Calculated properties

compound, space group, case, functional, remark, result, measured
TiWCo₃Al₃, "P-4m2, tetragonal", -, PET-OMat-S (machine-learned potential), -, Voigt–Reuss–Hill shear modulus 47.64 GPa; modulus of elasticity (Hill average) 129.6 GPa; single-crystal elastic constant C11 175.3 GPa; single-crystal elastic constant C12 148.9 GPa; single-crystal elastic constant C13 137.3 GPa; single-crystal elastic constant C33 193.2 GPa, -
WHfS₂Se₂, "P3m1, trigonal", -, r²SCAN+D3(BJ), -, "ρ_calc 7.641 g/cm3; mean NN distance 2.518 Å; lattice parameter a 3.404 Å; c 12.66 Å; ⟨d_NN⟩ (Hf site, 6-fold coordination) 2.568 Å", -
WSeTe, -, 2D form, DFT (PBEsol), -, lattice parameter a 3.380 Å; b lattice parameter 5.829 Å; mean NN distance 2.584 Å; thickness between the outermost atoms 3.769 Å, -
antifluorite Na₂Se, "Fm-3m, cubic", "(110)-plane biaxial strain: +2%, cell clamped out of plane", DFT (LDA), -, effective mass of electrons 0.21 m_e, -
MgZnW2O8, P2, -, TPSS, -, effective mass of electrons 1.71 m_e, -
β-Nb₃Br₈, -, +2% equibiaxial strain in (0001), PBE+D3(BJ), -, relative change in the (0001) interplanar spacing -0.867 %, -
Ni3Cu3Sn2, R-3m, at 5 GPa, DFT (r2SCAN), -, DOS within ~0.2 eV of E_F 0.396 states/eV per atom, -
TiMoTe₄, -, "2D form, uniaxial strain of +2% parallel to the shortest primitive vector, no Poisson relaxation", DFT (PBEsol), -, calculated VBM–CBM gap 0.00 eV, -
Cs₂SnI₆, "Fm-3m, cubic", -1% uniaxial strain parallel to [001], DFT (PBEsol), -, "energy difference ΔE with respect to the unstrained lattice 0.070 meV per atom; σ (uniaxial, tension positive) -0.072 GPa", -
AuInO₂, "R-3m, rhombohedral", keeping the AgInO₂ lattice, DFT (PBEsol), -, DOS within ~0.2 eV of E_F 0.186 states/eV per atom; mean carrier speed at the Fermi energy 2.057 10⁵ m/s; Voigt–Reuss–Hill shear modulus 36.53 GPa; modulus of elasticity (Hill average) 100.4 GPa; single-crystal elastic constant C11 170.6 GPa; single-crystal elastic constant C12 81.69 GPa, -
TiTaO₄, "P-4m2, tetragonal", -, RPBE, -, DOS within ~0.2 eV of E_F 0.627 states/eV per atom; near-E_F spin polarization 87.46 %; largest local magnetic moment (spin contribution) 0.570 Bohr magnetons, -
CaRuO3, Cmcm, -, HSE03, -, calculated VBM–CBM gap 0.00 eV, "CaRuO3 (Pnma): band gap 0 eV (a metal, no gap)"
Ni₆GaAl, "P4/mmm, tetragonal", -2% equibiaxial strain in (001), DFT (PBEsol), -, atomic volume 10.8 Å³ per atom, -
wurtzite InN, P63mc, "+3% biaxial strain in the (0001) plane, other dimensions held", DFT (PBEsol), -, mean NN distance 2.194 Å; shortest In nearest-neighbour distance 2.194 Å; longest In bond length in the first coordination shell 2.201 Å, -
CdHgS₂, "R3m, rhombohedral", +2.4% equibiaxial strain in (0001), DFT (r2SCAN), -, atomic volume 26.5 Å³ per atom, -
WMoTe4, P-6m2, "+1.6% uniaxial strain along [1-100], other dimensions held", rVV10, -, calculated min. direct gap 0.777 eV, -
Cd₇HgTe₈, "Cm, monoclinic", -, DFT (PBEsol), -, lattice parameter a 15.05 Å; b lattice parameter 9.174 Å; c 7.944 Å; ρ_calc 6.080 g/cm3; mean NN distance 2.811 Å; angle between the a and c axes of the conventional cell 90.00 °, -
Hg₂SnS₃, "P-3m1, trigonal", keeping the Cd₂SnS₃ lattice, PET-OMat-S (machine-learned potential), without LO-TO splitting, maximum zone-center phonon frequency (no LO-TO splitting) 192 cm^-1, -
ZnTe, "P6₄22, hexagonal", -, HSE06@PBE, -, calculated min. direct gap 1.275 eV, "ZnTe (zincblende, F-43m): band gap 2.3 eV"
Sn4SSe3, Pm, -, rev-vdW-DF2, -, atomic volume 26.7 Å³ per atom, -
RuCo4Si10, C2/m, -, PET-OMat-S (machine-learned potential), -, atomic volume 13.2 Å³ per atom, -
K₂FeCoSe₄, "C2, monoclinic", -, DFT (PBEsol), -, calculated VBM–CBM gap 0.00 eV, -
PdSe, "Fm-3m, cubic", -, DFT (PBEsol), doubtful: it includes the strain energy of another functional's geometry, relative total energy (P42/m phase taken as zero) 87.30 meV per atom, -
HfSiO4, Cmmm, -3% biaxial strain in the (001) plane, DFT (PBE), -, energy difference ΔE with respect to the unstrained lattice 28.30 meV per atom; average in-plane stress (tensile positive) -14.85 GPa, -
InGaO3, R-3, -, revPBE+D3(BJ), -, calculated min. direct gap 2.044 eV, "InGaO3 (β-Ga2O3 type, C2/m): band gap 3.3 eV (approximate)"
PbSnF₂I₂, "P4mm, tetragonal", -, DFT (LDA), -, effective mass of electrons 0.34 m_e, -
AgCu₂Sn, "F-43m, cubic", -, DFT (LDA), -, atomic volume 15.2 Å³ per atom, -
MoSSe, P-6m2, +2% biaxial strain in the (0001) plane, MACE-MPA-0+D3(BJ) (machine-learned potential), -, energy difference ΔE with respect to the unstrained lattice 12.49 meV per atom; average in-plane stress (tensile positive) 5.022 GPa, -
Zr₂SnPtSe₈, -, 2D form, DFT (LDA), -, calculated VBM–CBM gap 0.28 eV, -
cubic AlLaO₃, -, +3% uniaxial strain parallel to [110], r²SCAN+D3(BJ)-ATM+SOC, -, atomic volume 11.0 Å³ per atom, unstrained AlLaO3 (Pm-3m): volume 11.11 Å³/atom (diffraction)
CuS, "F-43m, cubic", -, DFT (PBEsol), -, DOS within ~0.2 eV of E_F 0.790 states/eV per atom; mean carrier speed at the Fermi energy 5.079 10⁵ m/s, -
Sn2GeSeTe2, P3m1, -, PET-OMat-S (machine-learned potential), -, single-crystal elastic constant C44 18.91 GPa; ν_VRH 0.266; aggregate compressional wave velocity V_P 2.910 km s⁻¹; aggregate shear-wave velocity V_S 1.642 km s⁻¹; elastic-constant Debye temperature T_D 174.9 K, -